## Ru3Al (Fm-3m, no. 225)
PBE results
average volume per atom: 14.0 Å^3/atom

## TiZrC2 (I4_1/amd, no. 141)
PBEsol results
average volume per atom: 11.4 Å^3/atom

## NaNSe3 (R-3c, no. 167)
PBEsol results
average volume per atom: 25.8 Å^3/atom

## zinc-blende BeS (F-43m), at 6 GPa
r2SCAN+D3(BJ) results
average volume per atom: 13.6 Å^3/atom

## fcc iridium (Fm-3m, no. 225)
PBE results
average volume per atom: 14.5 Å^3/atom
experimental value: volume 14.15 Å³/atom (diffraction)

## CdBeSSe (P3m1, no. 156)
PET-OMAD-S (machine-learned potential) results
average volume per atom: 20.6 Å^3/atom

## ZrSiO4 (I41/amd), at 10 GPa
PET-OMAD-S (machine-learned potential) results
average volume per atom: 10.4 Å^3/atom
experimental value: ZrSiO4 (I41/amd) at ambient pressure: volume 10.97 Å³/atom (diffraction)

## cubic perovskite cesium cadmium fluoride (Pm-3m, no. 221)
SCAN results
average volume per atom: 17.8 Å^3/atom

## L12 PtCu3
r2SCAN results
average volume per atom: 12.6 Å^3/atom

## In2ScN3 (P-3m1)
PBEsol results
average volume per atom: 12.1 Å^3/atom

## rock-salt titanium mononitride (Fm-3m, no. 225)
CHGNet 0.3.0 (machine-learned potential) results
average volume per atom: 9.6 Å^3/atom
experimental value: volume 9.49 Å³/atom (diffraction)

## Hf3Ti (Pm-3m, no. 221)
PET-OMAD-S (machine-learned potential) results
average volume per atom: 20.3 Å^3/atom

## HgZnP (F-43m, no. 216)
AM05 results
average volume per atom: 20.0 Å^3/atom

## CaMoO4 (I41/amd)
PBE results
average volume per atom: 15.4 Å^3/atom
experimental value: CaMoO4 (I41/a): volume 12.98 Å³/atom (diffraction)

## B2 ScPt
PBE results
average volume per atom: 18.1 Å^3/atom
experimental value: volume 17.45 Å³/atom (diffraction)

## BN (F-43m), at 20 GPa
non-SCC DFTB (tight binding) results
average volume per atom: 5.9 Å^3/atom
experimental value: BN (F-43m) at ambient pressure: volume 5.91 Å³/atom (diffraction)

## B3 beryllium telluride, 6 GPa
PET-OMAD-S (machine-learned potential) results
average volume per atom: 20.3 Å^3/atom

## ZnCd3Se4 (P-43m, no. 215)
LDA results
average volume per atom: 25.6 Å^3/atom

## ScAlN2 (P-4m2, no. 115), (001) in-plane biaxial strain of -1.6%
PET-MAD-S 1.6+D3(BJ) (machine-learned potential) results
average volume per atom: 12.1 Å^3/atom

## tetragonal platinum monosulfide
PBEsol results
average volume per atom: 18.3 Å^3/atom
experimental value: volume 18.36 Å³/atom (diffraction)

## RuPtAgTi (F-43m, no. 216)
PET-OMAD-S (machine-learned potential) results
average volume per atom: 15.0 Å^3/atom

## tetragonal lithium indium oxide, (001) in-plane biaxial strain of -1%
PET-OMAD-S (machine-learned potential) results
average volume per atom: 10.9 Å^3/atom

## rhombohedral lanthanum aluminum oxide (R-3c, no. 167)
r2SCAN results
average volume per atom: 10.9 Å^3/atom
experimental value: volume 11.05 Å³/atom (diffraction)

## Nb2AlC MAX phase, +2.4% uniaxial strain parallel to [0001]
PET-OMAD-S (machine-learned potential) results
average volume per atom: 14.5 Å^3/atom